DFT results

We ran vdW-DF-C09 on a nanosheet of cobalt ditelluride (CoTe2) [P-3m1] (number of layers: 3) and found that its work function is 4.8 eV.
When TaNb2Ge6 [C222] is calculated with PET-MAD-S 1.6 (machine-learned potential), the volume is 16 Å³/atom.
We ran DFT-PBEsol on a (10-10)-oriented surface of niobium carbide (NbC) [P63/mmc] (slab thickness = 12.8 Å) and found that its work function is 3.9 eV. In experiments on NbC (Fm-3m), the work function is 3.8 eV.
We ran MACE-MPA-0 (machine-learned potential) on a (1 0 0)-oriented surface of gold (Au) [I4/mmm] (slab thickness = 5.1 Å) and found that its surface energy is 1.0 J/m2. In experiments on Au (fcc, Fm-3m), the mean surface energy is 1.4 J/m².
When a (1 0 0)-oriented surface of hafnium titanate (HfTiO4) [C2/m] (slab thickness = 15.1 Å) is calculated with rSCAN (remark: doubtful: it includes the strain energy of another functional's geometry), the surface energy is 1.2 J/m2.
We ran DFT-PBE on a (11-20)-oriented surface of AuCuSn2 [P-3m1] (slab thickness = 4.2 Å) and found that its surface energy is 0.8 J/m2.
We ran PBE+D3(BJ) on a nanosheet of MoReS4 [Pmma] (number of layers: 2) and found that its cleavage energy is 0.6 J/m2.
We ran HSE06@PBE on a (11-20)-oriented surface of SnGeSeTe [R3m] (slab thickness = 6.3 Å) and found that its ionization potential is 4.7 eV.
We ran PET-OMat-S (machine-learned potential) on a neutral missing S atom (site 1 of 2) in nickel phosphorus trisulfide (NiPS3) [C2/m] (30-atom supercell, elemental reference states) (remark: doubtful: it includes the strain energy of another functional's geometry) and found that its formation energy is 0.5 eV.
When a (0 1 0)-oriented surface of Nb2TiC3 [Immm] (slab thickness = 4.4 Å) is calculated with PET-OMat-S (machine-learned potential), the surface energy is 1.5 J/m2.
When a (0 0 1)-oriented surface of rutile hafnium oxide (slab thickness = 6.4 Å) is calculated with DFT-PBE, the electron affinity is 2.3 eV. Measurements on HfO2 (phase not stated) find an electron affinity of 2.7 eV.
When a neutral missing Te atom (next to 3 Mo) in WMoSe2Te2 [P3m1] (supercell of 24 atoms) is calculated with PBE0 (remark: doubtful: the run may have ended in a false, metastable or unconverged electronic or spin state), the calculated gap between filled and empty levels is 0.000 eV, the net spin moment of the cell is 0.500 μB and the largest spin moment on one atom is 0.144 μB.
When Pb4HfZr3S12 [Pm] is calculated with DFT (LDA), the formation energy is -1.3 eV/atom.
We ran DFT (r2SCAN) on a (1 1 1)-oriented surface of TaRu3 [Pm-3m] (slab thickness = 6.7 Å) and found that its work function is 4.8 eV.
We ran DFT (r2SCAN) on Ti substituting for Ga in K2NaGaAs2 [C2/c] (1 in 4) and found that its substitution energy is -0.5 eV.
When γ-silver iodide is calculated with DFT-PBEsol, the bulk modulus is 34 GPa. When it is measured, the bulk modulus is 24.3 GPa (cubic ZnS type, mean cation polyhedral modulus, equals crystal's by symmetry).
We ran DFT-PBEsol on a (11-20)-oriented surface of K4ZnCSe [R3m] (slab thickness = 5.5 Å) and found that its electron affinity is 0.9 eV.
When a (1 1 0)-oriented surface of TiVSi4 [F222] (slab thickness = 4.1 Å) is calculated with MACE-MPA-0 (machine-learned potential), the surface energy is 1.8 J/m2.
We ran DFT-PBEsol on a (1 0 0)-oriented surface of D022 VNi3 [I4/mmm] (slab thickness = 3.5 Å) and found that its work function is 4.9 eV.
We ran r2SCAN+rVV10 on a (1 1 0)-oriented surface of Hf3TiCN3 [P4mm] (slab thickness = 4.5 Å) and found that its work function is 2.9 eV.
We ran PBE+SOC on a nanosheet of SnGeC2 (remark: doubtful: it includes the strain energy of another functional's geometry) and found that its energy of mixing from GeC and SnC as such sheets is 46.26 meV/atom.
We ran DFT (r2SCAN) on a substitutional Zr impurity at the Sc site (site 2 of 2) in YSc2Al2N5 [R3m] (1 in every 8 substituted) and found that its lattice constant a is 3.124 Å, its lattice constant c is 38.36 Å, its mean distance from the doped site to its 6 nearest neighbours is 2.221 Å and its change in volume per atom is 0.135 %.
When a (1 0 1)-oriented surface of tetragonal thallium indium diselenide [I4/mcm] (slab thickness = 5.2 Å) is calculated with HSE06@PBE, the ionization potential is 5.1 eV.
When 4H-silver is calculated with SCC-DFTB (tight binding), the volume is 19 Å³/atom. Measurements on it find a volume of 18.04 Å³/atom (diffraction).